DFT results

compound	symmetry	case	functional	remark	result	experiment
Li2InGaTe4	I-42m	-	r2SCAN	-	direction-averaged hole mass m$_{h}$ (harmonic mean) 0.380 m0	-
GeB$_{2}$ZrS$_{3}$O$_{3}$	P1, No. 1	-	HSE06	doubtful	direction-averaged hole mass m$_{h}$ (harmonic mean) 2.016 m0	-
B3 magnesium telluride	-	under biaxial strain of -1% in the (111) plane	PET-OMAD-S (machine-learned potential)	-	volume 33 Å³/atom	unstrained MgTe (P63mc): volume 33.00 Å³/atom (diffraction)
YNi$_{2}$Zn$_{3}$	P6/mmm, No. 191	-	r2SCAN	-	a-axis lattice constant 5.086 angstrom; cell length c 4.027 angstrom; theoretical density 7.408 g/cm3; mean nearest-neighbour distance 2.566 angstrom	-